Computed values

[DFT (r2SCAN)] K2AgVS4 in Fddd, no. 70: volume = 26 Å³/atom; vs measured: volume = 26.18 Å³/atom (diffraction)
[optB86b-vdW] Pr3Ga3Ge2O10S3 in P-62c, no. 190: volume = 16 Å³/atom
[DFT-PBE] C1b MnPtSn: volume = 20 Å³/atom; vs measured: volume = 20.47 Å³/atom (diffraction)
[r2SCAN+D4] La10OSe14 in I4_1/acd, no. 142: volume = 27 Å³/atom; vs measured: volume = 26.70 Å³/atom (293 K, diffraction)